According to mBEEF, AlScIn2N4 [P2/m, monoclinic] has a hole conductivity effective mass (directional harmonic mean) of 0.472 m0.
At the DFT-HSE06 level, SrAg2GeS4 [I222, orthorhombic] shows a computed direct gap Eg,dir of 1.680 eV.
At the DFT (LDA) level, SrMgPtGe2 [I-4m2, tetragonal] shows a near-Fermi-level density of states (DOS, window half-width ≈ 0.2 eV) of 0.347 states/eV per atom.
At the r2SCAN+SOC level, V2GaC [R3m] shows a near-Fermi-level density of states (DOS, window half-width ≈ 0.2 eV) of 0.526 states/eV per atom and an average electron speed at the Fermi level of 3.251 10⁵ m/s.
At the DFT-PBEsol level, MgSc3Pt2 [P4/mmm, tetragonal] (remark: without LO-TO splitting) shows a top zone-centre optical mode of 302 cm-1.
According to DFT-HSE06, BaInGa3 [I-4m2] (+1% biaxial strain in the (001) plane) has a computed VBM–CBM gap of 0.00 eV.
At the BEEF-vdW level, V2Te [P4/nmm, tetragonal] shows a computed VBM–CBM gap of 0.00 eV.
At the DFT (LDA) level, CuGePTe [R3m, rhombohedral] shows a near-Fermi-level density of states (DOS, window half-width ≈ 0.2 eV) of 0.318 states/eV per atom and an average electron speed at the Fermi level of 4.570 10⁵ m/s.
At the DFT-r2SCAN level, Cu2ZnGeS2Se2 [Fmm2, orthorhombic] shows a V/N of 20.1 Å3/atom.
At the DFT (LDA) level, AlB2N2P [I-4m2, tetragonal] (P = 10 GPa) shows a V/N of 8.8 Å3/atom.
According to HISS, Al5P2As2Sb [R3m, rhombohedral] has an electron effective mass m* of 0.32 m0.
According to GAM, Ta2V [P4/nmm, tetragonal] (in the Ta2Mo lattice) has a near-Fermi-level density of states (DOS, window half-width ≈ 0.2 eV) of 1.527 states/eV per atom.
According to HISS, gupeiite (triiron silicide) (-2.4% [001] uniaxial strain, lateral dimensions fixed) (remark: doubtful) has a lowest ω_opt(Γ) (< 0 if imaginary) of 194.1 cm-1.
At the PBEsol+DMFT level, FeNiPd7 [Fmm2, orthorhombic] shows a largest lasting magnetic moment of any d shell in the paramagnetic regime of 3.060 μB and a largest instantaneous d-shell moment m_inst of 3.162 μB.
According to DFT-HSE06, CsRbK2BeAs2 [R3m, rhombohedral] has a computed VBM–CBM gap of 1.31 eV.
According to r2SCAN+rVV10, Cu2Ni3Sn2 [R-3m, rhombohedral] has a formation enthalpy of -0.04 eV per atom.
At the PET-OMAD-S (machine-learned potential) level, ScAgSe2 [P-3m1] (at 3 GPa) shows a lattice thermal conductivity at 300 K, averaged over x, y and z of 1.429 W/m·K, a phonon thermal conductivity perpendicular to the c-axis at 300 K of 1.534 W/m·K, a lattice thermal conductivity κL along c at 300 K of 1.220 W/m·K and an average κL at 300 K (isotopically pure) of 1.433 W/m·K.
According to HSE12s, dhcp Pd [P63/mmc] (-1.6% uniaxial strain along [11-20]) has a near-Fermi-level density of states (DOS, window half-width ≈ 0.2 eV) of 0.961 states/eV per atom, an average electron speed at the Fermi level of 3.844 10⁵ m/s, a strain energy per atom of -21.16 meV per atom and a uniaxial stress (tension positive) of 3.853 GPa.
According to DFT-HSE06, Al5Si [Cmmm, orthorhombic] has a near-Fermi-level density of states (DOS, window half-width ≈ 0.2 eV) of 0.345 states/eV per atom.
When SnO2 (P42/mnm) is measured, the volume is 11.97 Å³/atom (diffraction). At the mBEEF level, rutile SnO2 [P42/mnm] shows a V/N of 12.2 Å3/atom.
According to MACE-MPA-0 (machine-learned potential), Ti2VSn [Ama2, orthorhombic] has a V/N of 16.8 Å3/atom.
According to PET-OMat-S (machine-learned potential), Pt2AgGa [P4/mmm, tetragonal] (remark: without LO-TO splitting) has a top zone-centre optical mode of 223 cm-1.
According to HISS, PZT 50/50 (Pb2ZrTiO6) [Cm, monoclinic] ((010) biaxial strain, ε∥ = -4.5%, ε⊥ = 0) has a lowest ω_opt(Γ) (< 0 if imaginary) of 30.99 cm-1.
At the PET-OMAD-S (machine-learned potential) level, Li3Tl [Fm-3m, cubic] (P = 4.5 GPa) shows a lowest ω_opt(Γ) (< 0 if imaginary) of 228.4 cm-1.